Calculated properties

crystal & space group & system & functional & remark & result & measured \\
\hline
orthorhombic Pd2Al (001) & Pnma & thickness t = 7.8 Å & HSE06 & - & E_vac − E_F 4.43 eV & - \\
hexagonal Ce2Fe12P7 & P-6 & Se atom occupying a P lattice site (site 1 of 3), 1/14 substitution & PBEsol & - & mean density of states in a window of roughly ±0.4 eV centred on E_F 0.990 states/eV per atom; near-E_F spin polarization 4.38 %; total magnetization of the cell 2.291 μ_B; largest atomic spin magnetic moment 0.936 μ_B & - \\
Rb3OI & Pm-3m & Te substituting for I, 1 in 7 & SevenNet-0 (machine-learned potential) & - & substitution energy E_sub 0.87 eV & - \\
monoclinic CaSb2F12 & C2 & - & LDA & - & theoretical max. energy gap near E_F 3.900 eV; theoretical energy gap between occupied and unoccupied states 3.900 eV & - \\
tetragonal Ag5Ga4 (110) & I4/mmm & thickness t = 21.0 Å & GAM & doubtful: the cells may differ in a second way, such as a distortion that only some of them made, so their differences needn't come from the stated change & E_vac − E_F 4.14 eV & - \\
monoclinic ScZrFeSi2 & C2/m & - & PBEsol & - & mean density of states in a window of roughly ±0.4 eV centred on E_F 0.677 states/eV per atom & - \\
Mg3Y4Ag & P4/mmm & - & r²SCAN & - & unit-cell edge length a 3.762 Å; lattice constant c 15.03 Å; crystallographic density D_x 4.187 g/cm3; mean NN distance 3.233 Å; mean interatomic distance between magnesium and its 8 nearest neighbouring atoms 3.286 Å & - \\
monoclinic TlHfS2Cl (100) & P21/m & thickness t = 16.0 Å & HSE06 & - & electron affinity (EA) 3.75 eV & - \\
TiNbAl2 & P4/mmm & neutral Nb vacancy, 32-atom cell & MS0 & - & mean density of states in a window of roughly ±0.4 eV centred on E_F 0.594 states/eV per atom & - \\
trigonal SrOs2O6 (10-11) & P-31m & thickness t = 10.2 Å & r2SCAN+D3(BJ)-ATM & - & theoretical bandgap energy 0.00 eV & - \\
tetragonal CaPdAlSi2 (100) & I-4m2 & thickness t = 4.1 Å & MACE-MPA-0 (machine-learned potential) & - & surface energy 1.05 J/m2 & - \\
Cs2ScCl5 & P4/mmm & Hf substituting for Sc, 1 in 4 & PBEsol & - & total magnetization of the cell 0.999 μ_B; largest atomic spin magnetic moment 0.329 μ_B & - \\
tetragonal SrCa2Pd2 & P4/mbm & - & r²SCAN & - & enthalpy of formation -0.54 eV/atom & - \\
Ni2CuAl & I-4m2 & - & HSE06 & doubtful: it includes the strain energy of another functional's geometry & enthalpy of formation -0.31 eV/atom & Ni2CuAl (alloy, Pm-3m): formation enthalpy = -155.6 kJ/mol (high-temperature direct reaction calorimetry) \\
triclinic HfZr3S4Se4 & P1 & Sb atom occupying a S lattice site (site 2 of 4), 1/8 substitution & HSE06+D3(BJ) & - & theoretical energy gap between occupied and unoccupied states 0.000 eV & - \\
orthorhombic PtAuB2 & F222 & - & RPA@r2SCAN & doubtful: the cell and its end members may not have kept one structure & PtB–AuB mixing energy (I4/mmm endmembers as reference) 71.56 meV/atom & - \\
Y3CoTe & P21/m & (110) surface, 6.9 Å film & r²SCAN & doubtful: it includes the strain energy of another functional's geometry & surface energy 1.14 J/m2 & - \\
rhombohedral Mg2AlGa3O8 & R-3m & - & PBEsol & - & ε_s 9.6 & - \\
cubic V2MoIr & Fm-3m & Zr atom occupying a vanadium lattice site, 1/16 substitution & r2SCAN+SOC & - & substitution energy E_sub 0.30 eV & - \\
orthorhombic Zr4Sn & Imma & Y atom occupying a Zr lattice site (11-fold site), x_Y = 6.25% & r²SCAN & - & unit-cell edge length a 4.986 Å; b-axis length 6.132 Å; lattice constant c 14.81 Å; ⟨d_NN⟩ (dopant site, 11-fold coordination) 3.193 Å; change in average atomic volume 1.493 % & - \\
monoclinic CaAg6Al6 & C2/m & In atom occupying an Ag lattice site (site 3 of 3), 1/12 substitution & r²SCAN & - & unit-cell edge length a 10.86 Å; b-axis length 9.170 Å; lattice constant c 5.374 Å; ⟨d_NN⟩ (dopant site, 12-fold coordination) 3.002 Å; change in average atomic volume 1.810 % & - \\
CuInW2O8 & P2 & S substituting for O (site 3 of 4), 1 in 16 & PBEsol & - & theoretical max. energy gap near E_F 0.578 eV; theoretical energy gap between occupied and unoccupied states 0.578 eV & - \\
rhombohedral Cd3Zn5Te8 & R3m & neutral Cd-on-Zn antisite (site 5 of 5), relative to the pure elements, supercell of 48 atoms & r2SCAN+D4 & doubtful: it includes the strain energy of another functional's geometry & ΔE_f -0.09 eV & - \\
PbS & P63/mmc & (11-20) surface, 12.2 Å film & revTPSS & - & electron affinity (EA) 3.62 eV & PbS (Fm-3m): electron affinity = 4.6 eV (300 K) \\
monoclinic Mg2Ir3Zn6 & C2/m & neutral Ir vacancy (next to 1 Ir, 3 Mg and 8 Zn), relative to the pure elements, supercell of 33 atoms & HSE06 & doubtful: it includes the strain energy of another functional's geometry & ΔE_f 1.22 eV & - \\
tetragonal Ti3Te2 & I4/mmm & sheet, 2 layers thick & vdW-DF-cx & - & E_vac − E_F 4.24 eV & - \\
monoclinic Ni3Pt5Pd6Al2 & C2 & - & r²SCAN & doubtful & magnetic moment per atom 0.28 μB per atom & - \\
hexagonal Sc2NbB6 & P6/mmm & - & PBEsol & - & C33 442.6 GPa; C44 254.0 GPa; Hill-averaged Poisson ratio 0.116; speed of sound (longitudinal, polycrystalline) 10.79 km s⁻¹; polycrystalline transverse sound velocity 7.112 km s⁻¹; elastic-constant Debye temperature T_D 1098 K & - \\
rhombohedral LiSnS2 (10-10) & R-3m & thickness t = 6.5 Å & WC & - & theoretical bandgap energy 0.00 eV & - \\
monoclinic TaGaOCl4 & C2 & sheet, 1 layer thick & rVV10 & - & direction-averaged hole mass m_h (harmonic mean) 0.722 m0 & - \\
Mn2SnF6 & P-31m & (11-20) surface, 8.3 Å film & HSE06 & - & magnetic moment per atom 1.11 μB per atom & - \\
rhombohedral Mg2LaAu4Zn (11-20) & R-3m & thickness t = 4.5 Å & HSE06 & - & E_vac − E_F 3.81 eV & - \\